First-principles data

Compound; Space group; System; Theory; Remark; Result; experimental value
Ho2Rh3Ge5; Ibam; -; r2SCAN; -; average volume per atom 18 A^3/atom; -
Pa2Si2Zn; P4/mbm, no. 127; -; r2SCAN; -; average volume per atom 20 A^3/atom; -
N5Nb2SrTi; P21/c, no. 14; -; r2SCAN; -; average volume per atom 13 A^3/atom; -
Ba2O2Pt; I4/mmm, no. 139; -; r2SCAN; -; "ρ_calc 8.20 g cm⁻³; cohesive energy 5.27 eV per atom"; -
tantalum monoxide (TaO); Pm-3m, no. 221; -; r2SCAN; -; "ρ_calc 13.17 g cm⁻³; cohesive energy 7.56 eV per atom; Fermi-level density of states 0.266 per eV per atom"; -
MgAlNbWN4; Pbcm; (001) surface; r2SCAN; -; surface energy σ 2.8 J/m2; -
CuGaMn2; I4/mmm, no. 139; -; r2SCAN, by a search for non-collinear orders; -; net magnetic moment (non-collinear calculation) 4.66 μB per formula unit; -
Fe2HfSe4; P-3m1, no. 164; -; r2SCAN+rVV10; -; "ρ_calc 6.24 g cm⁻³; E_compound − E_competing phases 22 meV/atom; cohesive energy 4.76 eV per atom; Fermi-level density of states 0.08 per eV per atom"; -
BiO4Pt3(110) surface; Pm-3n, no. 223; -; PBEsol; perhaps lowered by a distortion; surface energy σ 0.5 J/m2; -
Lu2O5Ru; P42/m, no. 84; -; r2SCAN; -; "ρ_calc 8.81 g cm⁻³; E_compound − E_competing phases 81 meV/atom; cohesive energy 6.43 eV per atom"; -
zinc gallium selenide (ZnGa2Se4); P-42c, no. 112; -; HSE06; -; "theoretical Eg^dir 2.28 eV; ρ_calc 5.04 g cm⁻³; E_compound − E_competing phases -21 meV/atom"; "ZnGa2Se4 (defect chalcopyrite (uncertain)): density 5.21 g/cm³; ZnGa2Se4 (defective stannite, I-42m): band gap 2.32 eV (single crystal, 298 K, optical absorption)"
La2Mg3N4; P21/m, no. 11; -; r2SCAN; -; formation energy per atom -1.2 eV per atom; -
Bi2O6Ru; Cm, no. 8; -; r2SCAN+rVV10; -; average volume per atom 13 A^3/atom; -
ORhSe; P-3m1, no. 164; -; r2SCAN+rVV10; -; average volume per atom 16 A^3/atom; -
Cu3HfO5; C2/m, no. 12; -; r2SCAN; -; total magnetic moment per atom 0.0 Bohr magnetons per atom; -
La4NiSb5; P4/nmm; -; r2SCAN+rVV10; -; "ρ_calc 6.53 g cm⁻³; E_compound − E_competing phases 67 meV/atom; cohesive energy 4.78 eV per atom; Fermi-level density of states 0.30 per eV per atom"; -